DFT results

[MGGAC] MgTiRh4Zn2 [P4/mmm], +2.4% shear strain between [100] and [001]: density of states within about 0.2 eV of the Fermi level = 0.351 states/eV per atom
[PBEsol] Mg2ZnSe2Te [I-4m2]: bulk modulus = 48 GPa
[MVS] CaCoCu₄O₆ [Pmm2]: density of states within about 0.4 eV of the Fermi level = 0.457 states/eV per atom, spin polarisation near the Fermi level = -24.55 %, largest spin moment on one atom = 2.807 μB
[r2SCAN] LiSb₃O₄Br₂ [Amm2]: hole mass (harmonic mean over directions) = 0.893 m_e, shear modulus (Hill average) = 28.37 GPa, Young's modulus (Hill average) = 72.22 GPa, Poisson's ratio (Hill average) = 0.273, longitudinal speed of sound in a polycrystal = 4.022 km/s
[PET-OMAD-S (machine-learned potential)] Na2LiWO3H3 [R3]: elastic constant C44 = 16.61 GPa, Poisson's ratio (Hill average) = 0.270, longitudinal speed of sound in a polycrystal = 3.995 km/s, transverse speed of sound in a polycrystal = 2.244 km/s, elastic Debye temperature = 321.6 K
[r2SCAN] Ba₄CuAgAu₂O₈ [I4/mmm], at a pressure of 7.5 GPa (remark: doubtful: the average over energy may be far from the value at the Fermi level itself, and can even change the other way): density of states within about 0.4 eV of the Fermi level = 0.518 states/eV per atom
[SevenNet-l3i5 (machine-learned potential)] Mo3W3Si2 [R32], +1% biaxial strain in the (0001) plane: energy relative to the unstrained cell = 2.471 meV/atom, mean in-plane stress, positive in tension = 2.585 GPa
[PET-OMat-S (machine-learned potential)] Cs₂Cu₂CrTe₄ [C2/m]: energy of formation = -0.48 eV per atom
[GFN1-xTB (tight binding)] ordered Ga₀.₅Al₀.₅P [R3m]: volume = 21.9 Å³ per atom
[HSE06] YTaN₂O [P2₁/c]: computed band gap = 2.74 eV [observed: YTaN2O (alloy, Pnma): band gap 2.1 eV (diffuse reflectance)]
[HSE06] MnAl12 [Im-3], +1.5% biaxial strain in the (001) plane, other dimensions held: computed band gap = 0.00 eV
[LDA] CS14 [R-3m], at 3 GPa: volume = 19.9 Å³ per atom [observed: CS14 (R-3m) at ambient pressure: volume 25.30 Å³/atom (diffraction)]
[revTPSS] rock-salt cadmium oxide, +1% (001) biaxial strain: density of states within about 0.2 eV of the Fermi level = 0.225 states/eV per atom, mean Fermi velocity = 2.221 10⁵ m/s, energy relative to the unstrained cell = 1.650 meV/atom, mean in-plane stress, positive in tension = 2.135 GPa
[GW (G0W0 from r2SCAN)] TlTaF₈ [Amm2]: computed band gap = 3.97 eV
[vdW-DF-cx] bromoform (CHBr₃) [P6₃], at a pressure of 2 GPa (remark: doubtful): hole mass (harmonic mean over directions) = 2.874 m_e
[PBEsol] GeWF₆ [R-3]: density of states within about 0.2 eV of the Fermi level = 1.725 states/eV per atom, shear modulus (Hill average) = 8.78 GPa, Young's modulus (Hill average) = 21.09 GPa, elastic constant C11 = 18.76 GPa, elastic constant C12 = 1.02 GPa, elastic constant C13 = 15.26 GPa